compound	space group	case	functional	remark	result	measured
monoclinic Ge₃Si₃N₈	Pm	-	PBE+D3(BJ)	-	computed direct band gap 3.011 eV	-
W3Mo5N8	P3m1	+3% biaxial strain in the (0001) plane, other dimensions held	DFT-PBE	-	nearest-neighbor distance averaged over all atoms 2.186 Å; shortest center-to-vertex distance in the N coordination polyhedron 2.175 Å; maximum distance from N to its first-shell neighbors 2.301 Å	-
orthorhombic In₂Al₂PAs₃	Pmm2	-	DFT-PBEsol	-	crystal density 4.533 g/cm^3; nearest-neighbor distance averaged over all atoms 2.469 Å; unit-cell parameter a 4.124 Å; cell length b 8.224 Å; cell length c 5.825 Å; average nearest-neighbor distance at the 4-coordinate As site 2.542 Å	-
ZrPI	-	ultrathin sheet, in-plane ε_xx = ε_yy = +2%	DFT (LDA)	-	effective mass of electrons 0.59 m_0	-
rhombohedral PtTe (platinum telluride)	R3̄m	-	DFT-r2SCAN	doubtful: it includes the strain energy of another functional's geometry	formation energy per atom -0.38 eV per atom	-
willemite-II trisilicon tetranitride	-	+1% biaxial strain in (111), no Poisson relaxation	GFN1-xTB (tight binding)	doubtful	direction-averaged hole mass m_h (harmonic mean) 2.265 m_0	-
CaCu5-type GdCu₅	-	-	DFT-r2SCAN	-	electronic DOS g(E_F) 0.596 states/eV per atom; degree of spin polarisation around E_F 12.36 %	-
In2GaAlO4	P-3m1	-	DFT-PBEsol	-	bulk modulus 149 GPa	-
trigonal HfZrN₂ (hafnium zirconium nitride)	P3̄m1	P3̄m1 ordered phase, 38% dissimilar pairs	PET-OMat-S (machine-learned potential)	-	v_t (polycrystal) 3.691 km s⁻¹; Debye temperature derived from elastic moduli 533.9 K	-
rhombohedral SnGeTe₂	R3̄m	-	HSE06@PBE	-	computed direct band gap 0.406 eV	-
α-LiH2N	I-4	-4.5% biaxial strain in the (110) plane, other dimensions held	DFT-PBEsol	-	softest optical mode frequency at q = 0 (negative if unstable) 101.3 cm⁻¹; mean electronic dielectric constant ε_∞ 2.925; direction-averaged n(0) 1.710	-
trigonal MgZn₃O₄ (magnesium zinc oxide)	P3m1	biaxial ε_∥ = +1%, (0001) plane	DFT-PBE	-	mean atomic volume 12.5 Å3/atom	-
orthorhombic SiGe	Pmc2₁	-	DFT (LDA)	-	mean atomic volume 20.6 Å3/atom	-
BaCaZr2O6	Pm	-	MACE-MPA-0 (machine-learned potential)	doubtful; without LO-TO splitting	highest phonon wavenumber at q = 0 (without LO–TO splitting) 737 cm⁻¹	-
wurtzite gallium monoarsenide	-	-	DFT (LDA)	-	mean atomic volume 22.2 Å3/atom	GaAs (F-43m): volume = 22.59 Å³/atom (diffraction)
monoclinic Fe₂Ti₂O₇ (iron titanium oxide)	C2/m	-	DFT-r2SCAN	-	maximum local spin moment 4.110 μ_B	-
tetragonal LaMn₂Ge₂ (lanthanum manganese germanide)	I4/mmm	biaxial ε_∥ = -3%, (001) plane	DFT (LDA)	-	mean atomic volume 16.6 Å3/atom	-
orthorhombic BaPbZr₂O₆ (barium lead zirconium oxide)	Pmm2	biaxial ε_∥ = -1.5%, (001) plane	vdW-DF	-	ΔE vs. the undeformed cell 5.449 meV atom⁻¹; average in-plane stress (tensile positive) -3.654 GPa	-
rhombohedral intermetallic Li₂Cu	R3m	-	PET-OMAD-S (machine-learned potential)	-	softest optical mode frequency at q = 0 (negative if unstable) 113.7 cm⁻¹	-
tetragonal Ag₂InVO₅ (silver indium vanadium oxide)	P4mm	-	DFT-PBE	-	computed band gap 0.00 eV	-
rhombohedral MgPbSSe	R3m	biaxial ε_∥ = -0.8%, (112̄0) plane	DFT-PBE	-	softest optical mode frequency at q = 0 (negative if unstable) 67.12 cm⁻¹	-
orthorhombic intermetallic CoPt₂Ni	Cmmm	-	PET-OMat-S (machine-learned potential)	not the ground state	formation energy per atom -0.09 eV per atom	-
HgZn5S4Se2	Cm	-	DFT-r2SCAN	-	effective mass of electrons 0.15 m_0	-
rhombohedral Sc₃In₂N₅ (scandium indium nitride)	R3̄m	biaxial ε_∥ = -0.8%, (0001) plane	DFT-PBEsol	-	mean atomic volume 11.6 Å3/atom	-
MnFeBr4	-	sheet, +1% uniaxial strain in its plane, at right angles to a shortest lattice vector	DFT-PBEsol	-	work function φ 5.22 eV	-
cubic intermetallic Mo₂Co	Fm3̄m	at a pressure of 6 GPa	DFT-PBE	-	density of states N(E) averaged over approximately E_F ± 0.2 eV 1.189 states/eV per atom; Fermi velocity averaged over the Fermi surface 3.535 10⁵ m/s	-
orthorhombic Ti₂V₂Si₃Ge	Pmm2	-	DFT-PBEsol	-	mean atomic volume 13.7 Å3/atom	-
tetragonal Ni₂GeSi	P4/mmm	-	DFT-PBE	-	formation energy per atom -0.20 eV per atom	-
GeSi5C6	P3m1	+1.5% uniaxial strain along [11-20]	DFT-PBE	-	effective mass of electrons 0.41 m_0	-
tetragonal PbCdTe₂ (lead cadmium telluride)	I4/mcm	at a pressure of 1.5 GPa	DFT-r2SCAN	-	mean atomic volume 29.5 Å3/atom	-
tetragonal KScNb₂O₆ (potassium scandium niobium oxide)	P4/mmm	-	SCAN	-	density of states N(E) averaged over approximately E_F ± 0.2 eV 0.495 states/eV per atom	-
trigonal Hf₄S₇Se	P3m1	biaxial ε_∥ = -1.5%, (0001) plane	PBE+D3(BJ)	-	effective mass of electrons 0.44 m_0	-